* tetragonal Pt5ScSb (space group #123), ε_[100] = +3.6%, uniaxial: HSE06 volume 17.4 Å³/atom
* Pd2TeSeO6 (space group Cm): QSGW calculated band gap 3.34 eV
* HfGeN2O (space group I4mm): SevenNet-0+D3(BJ) (machine-learned potential) formation energy -1.33 eV/atom
* In9SnBi2 (space group P4/mmm), -0.5% biaxial strain in the (001) plane: r2SCAN lattice constant a 4.565 Å, lattice constant c 15.91 Å, density 7.864 g/cm³, mean distance to the nearest neighbour 3.229 Å, shortest distance from Sn to its first shell of neighbours 3.228 Å, longest distance from Sn to its first shell of neighbours 3.421 Å
* cubic silver(I) hexafluoroantimonate (space group #225): LDA formation energy -2.14 eV/atom
* tetragonal Cs2SiCl5Br (space group #107): PET-MAD-S 1.6 (machine-learned potential) formation energy -1.76 eV/atom
* CS2 (space group P42/mnm), at 0.5 GPa: PBEsol+D3(BJ) shear modulus (Hill average) 2.94 GPa, Young's modulus (Hill average) 8.12 GPa, elastic constant C11 12.26 GPa, elastic constant C12 11.56 GPa, elastic constant C13 9.07 GPa
* monoclinic C3H9IGe (space group #11), keeping the C3H9ISn lattice: HSE06+D3(BJ) calculated smallest direct gap 5.163 eV
* inverse Heusler GaFeTi2 (space group #216), ε_[111] = -1.2%, uniaxial: PET-OMat-S (machine-learned potential) volume 14.2 Å³/atom
* monoclinic diindium trioxide (space group #12), under 15 GPa: HSE06 calculated smallest direct gap 2.686 eV [measured: In2O3 (Ia-3) at ambient pressure: band gap 2.7 eV]
* orthorhombic InAl2Ru5 (space group #65): r2SCAN density of states within about 0.2 eV of the Fermi level 0.530 states/eV per atom, spin polarisation near the Fermi level -4.59 %, largest spin moment on one atom 1.582 μB
* wurtzite indium monoantimonide: PBEsol volume 34.6 Å³/atom [measured: InSb (F-43m): volume 33.98 Å³/atom (diffraction)]
* rhombohedral Co4P4Se3S (space group #146): HSEsol electron effective mass 1.79 m_e
* orthorhombic Al2MnGe (space group #63), without spin polarization: PBEsol (remark: doubtful: the average over energy may be far from the value at the Fermi level itself, and can even change the other way) density of states within about 0.4 eV of the Fermi level 0.591 states/eV per atom
* orthorhombic Al4Se4TeS (space group #25), -3% biaxial strain parallel to (100): M05-2X calculated band gap 5.45 eV
* BaCu2O3 (space group Cmmm), -1% biaxial strain in the (001) plane: r2SCAN density of states within about 0.2 eV of the Fermi level 0.288 states/eV per atom, energy relative to the unstrained cell 3.240 meV/atom, mean in-plane stress, positive in tension -3.344 GPa